Calculated properties

band alignment in G0W0 (on r2SCAN's bands) run on PbAs2O6 in P-31m, (10-11) surface finished: ionisation energy by G0W0 = 8.32 eV, electron affinity by G0W0 = 3.65 eV
r2SCAN+rVV10 run on AuBi15Ge16Te48 in C2, #5 finished: shear modulus = 12 GPa, Young's modulus = 31 GPa
DFT (r2SCAN) run on AlGe in Pbca, #61, (010)-oriented surface finished: surface energy = 0.8 J/m2
DFT-PBEsol run on GaCoEr in Pnma, #62 (remark: 4f levels left out) finished: theoretical band gap = 0.0 eV
r2SCAN+rVV10 run on Sn3CrAg8Te4S8 in Fmm2, #42 finished: volume = 26 Å³/atom
hybrid DFT (HSE06) run on ordered K0.5Li0.5Te in Pnma, #62 finished: theoretical least direct gap = 1.40 eV, theoretical band gap with spin-orbit coupling = 1.33 eV
DFT-PBEsol run on Ni8V in I4/mmm, #139 finished: density = 9.14 g/cm³, energy above competing phases = -13 meV/atom, states at Fermi level = 1.28 per eV per atom
DFT-PBEsol run on AuSc2 in Pnma, #62, (013)-oriented surface finished: surface energy = 1.5 J/m2
DFT (r2SCAN) run on Mo2Nb in Fmmm, #69 finished: net moment = 0.0 μB/atom
r2SCAN+rVV10 run on Ti6ON2 in Pnnm, #58, (111)-oriented surface finished: surface energy = 2.8 J/m2
DFT (r2SCAN) run on AuIrNb6 in Pm-3, #200, (312)-oriented surface finished: surface energy = 2.6 J/m2
DFT (r2SCAN) run on Ni2LiO4 in Imma, #74, (011)-oriented surface finished: surface energy = 1.3 J/m2
DFT (r2SCAN) run on Hf6BeN4 in R-3m, #166 finished: shear modulus = 121 GPa, Young's modulus = 300 GPa
DFT (r2SCAN) run on NiMn3P2 in Pmc2_1, #26 finished: net moment = 0.8 μB/atom
DFT (r2SCAN) run on MnGe in P213 finished: shear modulus = 58 GPa, Young's modulus = 138 GPa
r2SCAN+rVV10 run on MgGeTeO6 in P-31c, #163, (0001)-oriented surface finished: ionization energy = 7.0 eV
r2SCAN+U run on MoScO3 in R-3, #148 finished: net moment = 0.0 μB/atom
hybrid DFT (HSE06) run on ZrWO4 in P2/c finished: theoretical band gap = 1.4 eV
DFT (r2SCAN) run on Y2GaGe2 in Immm, (121) surface finished: work function = 3.4 eV
DFT (r2SCAN) run on Pd7Se2 in P2_1/c, #14 finished: volume = 16 Å³/atom; vs expt.: volume 15.45 Å³/atom (diffraction)
hybrid DFT (HSE06) run on SnBaTeO6 in P312, #149 finished: theoretical least direct gap = 4.74 eV, theoretical band gap with spin-orbit coupling = 4.65 eV, density = 5.58 g/cm³, energy above competing phases = -41 meV/atom
r2SCAN+rVV10 run on ordered CuIn0.5Ga0.5TeSe in C2, #5, neutral selenium-site vacancy finished: change of the net moment by a vacancy = 0.00 μB
r2SCANh run on ordered AgGaTe0.5S1.5 in C2, #5 finished: volume = 24 Å³/atom
DFT (r2SCAN) run on AlSrSiH in P3m1, #156 finished: bulk modulus = 56 GPa
DFT (r2SCAN) run on CoMn3Si4 in R3, #146, interstitial hydrogen finished: binding energy of one added H atom = -0.63 eV, volume that one added H atom takes up = 0.5 Å³, change of the cell's net moment with one H atom added = -1.48 μB, net moment lost on adding one H atom = 1.48 μB
optB86b-vdW run on MoTa2S6 in Cm, #8 finished: exfoliation energy = 27.9 meV/Å²
DFT (r2SCAN) run on Sc6BiS4 in Cmcm, #63 finished: shear modulus = 43 GPa, Young's modulus = 112 GPa
DFT (r2SCAN) run on RhNi2Zr in Cmcm, #63, (041)-oriented surface finished: surface energy = 2.3 J/m2
DFT (r2SCAN) run on BaNaBO3 in C2/m, #12 finished: energy of formation = -2.7 eV/atom
DFT-PBEsol run on NiSc in Pm-3m, #221, (111)-oriented surface, NSP calculation finished: work function = 3.4 eV
DFT (r2SCAN) run on Sn2InNi2Co2Sc in P-4m2, #115 finished: energy of formation = -0.2 eV/atom
r2SCAN+rVV10 run on Os4LaSb12 in Im-3, #204, (110)-oriented surface finished: surface energy = 1.4 J/m2